First-principles data

MgFeO4 (Pnc2, no. 30), lattice fixed to that of MgRuO4 by optB88-vdW+U => magnetic moment 0.3 μB/atom
ordered Ga0.25Al0.75N (R3m, no. 160), lattice fixed to that of InAl3N4 by PBE0-1/3 => computed band gap 5.1 eV [lab value: Ga0.25Al0.75N (alloy, wurtzite, P63mc): band gap = 5.25 eV (film, 300 K, deep-UV photoluminescence)]